| crystal | space group | method | remark | average volume per atom [Å³/atom] | experimental value |
|---|---|---|---|---|---|
| orthorhombic La3ScH4I8 | Imm2 | HSE06+D3 | - | 28.9 | - |
| Nb5Te4 | I4/m | PBEsol | - | 21.3 | volume 21.63 Å³/atom (diffraction) |
| Rb2InBiCl6 | R3 | r2SCAN | - | 35.1 | - |
| Cs3RbGd4Se8 | R-3m | PET-OMat-S (machine-learned potential) | - | 33.4 | - |
| rhombohedral Sc8As3PSe4 | R-3m | HSE06 | - | 20.1 | - |
| tetragonal Hf3ZrIn4N8 | I4mm | PBEsol | - | 12.1 | - |
| MnSe | P63/mmc | PBEsol | not the ground state | 17.3 | MnSe (P63mc): volume 24.70 Å³/atom (diffraction) |
| CaAu3Sn3 | P21/m | PET-MAD-S 1.6 (machine-learned potential) | - | 23.8 | - |
| orthorhombic Pb4CdTe5 | Immm | r2SCAN | - | 33.6 | - |
| monoclinic WMoSSe3 | Pm | PET-OMat-S+D3(BJ) (machine-learned potential) | - | 19.3 | - |
| hexagonal MgRuAs | P-62m | r2SCAN+SOC | - | 15.6 | - |
| orthorhombic Mg2AgAuO4 | Cmmm | r2SCAN | - | 11.8 | - |